Computed values

Calculations on the La2Ni5C3(110) surface (P4/mbm) (terminated by C over La2C2) with DFT-r2SCAN yield a work function φ of 2.68 eV. With DFT-r2SCAN, we obtain for the AlIrO4(110) surface (Cmmm) (terminated by O over Ir) a work function φ of 5.88 eV. Experimentally, SrIrO3 (orthorhombic perovskite, Pnma) has a work function of 5.3 eV (film, XPS secondary electron cut-off). Calculations on the 3C-SrIrO3(010) surface (terminated by SrO over O) with DFT-r2SCAN yield a work function φ of 2.24 eV. Calculations on the Y4HfN5(101) surface (I4) (terminated by a half layer of N over Y, N, Y and N) with DFT-r2SCAN yield a work function φ of 2.70 eV.